| crystal | space group | system | theory | result | observed |
|---|---|---|---|---|---|
| CrAu₂Ni | I4̄m2 | -2.4% uniaxial strain along [110] | GGA-PBEsol | atomic volume 14.3 Å^3/atom | - |
| MnFe₃Pd₃Ni | Pmm2 | at 2 GPa | GGA-PBEsol | DOS near EF (about ±0.2 eV) 0.698 states/eV per atom; spin polarization P close to the Fermi level -52.88 %; maximum local spin moment 3.393 Bohr magnetons | - |
| CoCu₆Al₇ | P2/m | - | BEEF-vdW | atomic volume 13.2 Å^3/atom | - |
| Co₂Se₃ | P2₁/m | - | vdW-DF2 | calculated E_gap 0.00 eV | - |
| BaSb | Fm3̄m | - | SCAN+rVV10 | atomic volume 43.5 Å^3/atom | - |
| Mg₃CoO₄ | Cmmm | - | GGA-PBEsol | min. optical phonon freq. at Γ (imag. as negative) 202.6 cm^-1 | - |
| Co₅Hg | Cmmm | - | PBEsol+DMFT | maximum long-time d-shell magnetic moment in the paramagnetic phase 1.224 Bohr magnetons; max. d-shell μ_inst 1.690 Bohr magnetons; quasiparticle mass renormalization 2.903 | - |
| Ti₂Co₃Al | Cmmm | - | r²SCAN | lattice parameter a 4.147 Å; b lattice parameter 12.44 Å; lattice constant c 2.950 Å; volumetric mass density 6.534 g cm⁻³; average nearest-neighbor distance ⟨dNN⟩ 2.526 Å | - |
| Be₄FeSi | F4̄3m | - | BEEF-vdW | direction-averaged hole mass mh (harmonic mean) 1.697 m_e; isotropic shear modulus μ (Hill approximation) 151.6 GPa; Young's modulus (Voigt–Reuss–Hill average) 353.0 GPa; single-crystal elastic constant C11 412.9 GPa; single-crystal elastic constant C12 56.31 GPa | - |
| CrPt₅ | Pm | +2.4% uniaxial strain along [010] | GGA-PBEsol | atomic volume 14.8 Å^3/atom | - |
| C₁₈H₁₆N₄O₂ | P1̄ | at 6 GPa | rVV10 | electron band mass 4.00 m_e | - |
| ordered In₀.₂₅Ga₀.₇₅P₀.₂₅Sb₀.₇₅ | P3m1 | - | HSE06 | calculated E_gap 0.00 eV | - |
| Pb₂HfNbO₆ | Fm3̄m | - | r2SCAN+rVV10 | DOS near EF (about ±0.2 eV) 0.430 states/eV per atom | - |
| Pd₂Co₈Ni | C2/m | - | GGA-PBEsol | net magnetization 1.35 Bohr magnetons per atom | - |
| BaSrRhH₅ | Imm2 | +2.4% uniaxial strain along [100], other dimensions held | DD-PBE0 | calculated E_gap 0.93 eV | - |
| cubic perovskite KNbO₃ | - | -0.5% uniaxial strain along [001] | HSE06 | volumetric mass density 4.757 g cm⁻³; average nearest-neighbor distance ⟨dNN⟩ 2.150 Å; shortest O–neighbor distance in the first coordination shell 1.980 Å; first-shell O bond distance (max.) 1.992 Å; mean strain normal to the load axis 0.084 % | unstrained KNbO3 (cubic perovskite, Pm-3m): density = 4.634 g/cm³ (calculated from crystal structure) |
| PtAlNi | P3m1 | - | HSE06 | calculated E_gap 0.00 eV | - |
| 3R-GaSe | - | - | HSE06+D3 | atomic volume 25.0 Å^3/atom | GaSe (P63/mmc): volume = 24.13 Å³/atom (diffraction) |
| LaMnAl6 | P4/mmm | spins alternating (100) planes | r²SCAN | net magnetization 0.00 Bohr magnetons per atom | - |
| Cs₃TaSe₄ | I4̄2m | - | r²SCAN | electron band mass 0.94 m_e | - |
| BaTi2O5 | Pnma | +0.75% biaxial strain in the (100) plane | rigid-ion Morse (force field) | E(ε) − E(0) 0.876 meV atom⁻¹; direction-averaged in-plane stress σip (positive for tension) 1.347 GPa | - |
| In₆P₃AsSb₂ | P3m1 | - | GGA-PBEsol | atomic volume 28.8 Å^3/atom | - |
| Ni10SeS7 | P1 | - | r²SCAN | atomic volume 13.7 Å^3/atom | - |
| YCuF₆ | R3̄m | - | GGA-PBEsol | enthalpy of formation -2.58 eV per atom | - |